According to EAM (force field), Pt2AgCu3 (P4/mmm) has a lowest optical phonon at the zone centre (negative if imaginary) of 60.25 cm⁻¹.

At the HSE06+D3(BJ) level, monoclinic yttrium indium chloride YInCl<sub>6</sub> (C2/m) (remark: doubtful: it includes the strain energy of another functional's geometry) shows an energy relative to the C2 order of -3.462 meV/atom.

According to SevenNet-0 (machine-learned potential), tetragonal Co-Pt-Ni-Al compound Co<sub>2</sub>Pt<sub>2</sub>Ni<sub>3</sub>Al<sub>7</sub> (P4/mmm) (under biaxial strain of +1% in the (001) plane) has an energy relative to the unstrained cell of 0.660 meV/atom and a mean in-plane stress, positive in tension of 0.796 GPa.

At the HSE06+D3(BJ) level, monoclinic TiTeSe<sub>2</sub> (Pm) (uniaxial strain ε = +1.2% along [100]) shows a calculated band gap of 0.00 eV.

In experiments on SrTiO3 (Pm-3m), the volume is 11.91 Å³/atom (diffraction). According to DFT-LDA, tetragonal strontium titanium trioxide (SrTiO<sub>3</sub>) (P4mm) has a volume of 11.4 Å³ per atom.

According to GGA-PBEsol, Hf6Ga2C (P4/mmm) (remark: without LO-TO splitting) has a highest zone-center phonon frequency of 644 cm⁻¹.

At the evGW0@r2SCAN level, orthorhombic Ga<sub>4</sub>BPAs<sub>4</sub> (Imm2) shows a calculated band gap of 0.96 eV.

At the SevenNet-l3i5 (machine-learned potential) level, cubic Mn-Cu-In compound Mn<sub>2</sub>CuIn (F-43m) shows a volume of 14.8 Å³ per atom.

According to rVV10, monoclinic calcium zinc antimonide Ca<sub>2</sub>ZnSb<sub>2</sub> (C2/m) has a density of states within about 0.2 eV of the Fermi level of 0.160 states/eV per atom.

At the DFT-LDA level, monoclinic BaSrCdLaTe<sub>4</sub> (P2/m) shows a volume of 33.6 Å³ per atom.

At the AM05 level, tetragonal strontium cadmium palladium antimonide Sr<sub>2</sub>CdPd<sub>4</sub>Sb<sub>3</sub> (P-4m2) (remark: doubtful: it includes the strain energy of another functional's geometry) shows a formation energy of -0.75 eV per atom.

As measured, BeO (P63mc) has a band gap of 10.5 eV. According to PBEsol+D3(BJ), cubic beryllium monoxide (BeO) (Fm-3m) has a calculated smallest direct gap of 8.441 eV.

At the WC level, Y3Ru2In (P4/mmm) shows a density of states within about 0.2 eV of the Fermi level of 0.534 states/eV per atom.

According to GGA-PBEsol, VMn3Se6 (R-3) has a density of states within about 0.2 eV of the Fermi level of 0.689 states/eV per atom, a spin polarisation near the Fermi level of -5.72 % and a largest spin moment on one atom of 2.753 μB.

At the PET-OMAD-S (machine-learned potential) level, trigonal CsGeBiCl<sub>6</sub> (P312) shows a formation energy of -1.22 eV per atom.

At the PBEsol+SOC level, trigonal TaSi<sub>2</sub>C<sub>3</sub> (P3m1) (external pressure of 6 GPa) shows a density of states within about 0.4 eV of the Fermi level of 0.209 states/eV per atom.

According to HSE06 hybrid DFT, orthorhombic manganese(II) selenate (MnSeO<sub>4</sub>) (Cmcm) (under biaxial strain of -2.25% in the (001) plane) has a net magnetic moment of 0.83 μB per atom.

At the HSE06 hybrid DFT level, Ta3Mo5 (P4/mmm) shows a formation energy of -0.21 eV per atom.

According to r2SCAN meta-GGA, a free-standing 2D crystal of indium(II) selenide (InSe) (uniaxial strain of +1.6% parallel to the shortest primitive vector) (remark: doubtful) has a hole mass (harmonic mean over directions) of 4.100 m_e.

Measurements on AgCd2GaS4 (Pmn21) find a = 8.139, b = 6.939, c = 6.601 Å (293 K, diffraction, on the paper's own axes) and a density of 4.726 g/cm³ (orthorhombic, X-ray density). According to r2SCAN meta-GGA, wurtz-stannite AgCd<sub>2</sub>GaS<sub>4</sub> has a lattice constant a of 8.176 Å, a lattice constant b of 6.928 Å, a lattice constant c of 6.635 Å, a density of 4.690 g/cm³, a mean distance to the nearest neighbour of 2.380 Å and a shortest distance from Ag to its first shell of neighbours of 2.558 Å.

According to GGA-PBEsol, trigonal Hf<sub>6</sub>NO (P3) has a volume of 16.9 Å³ per atom.

At the GGA-PBEsol level, tetragonal RbGeO (I4/mmm) shows a reflectance at 589 nm of 71.04 %, a refractive index at 589 nm of 0.151, an extinction coefficient at 589 nm of 0.872, a refractive index at 193 nm of 0.839 and an extinction coefficient at 193 nm of 0.956.

At the r2SCAN meta-GGA level, hexagonal Ru-Co compound Ru<sub>7</sub>Co (P-6m2) shows a net magnetic moment of 0.22 μB per atom.

According to MACE-MPA-0 (machine-learned potential), LaZr2Pb (Cmcm) (on the lattice of LaZr2Sn) has a shear modulus (Hill average) of 21.26 GPa, a Young's modulus (Hill average) of 57.71 GPa, a Poisson's ratio (Hill average) of 0.357, a longitudinal speed of sound in a polycrystal of 3.490 km/s, a transverse speed of sound in a polycrystal of 1.644 km/s and an elastic Debye temperature of 181.6 K.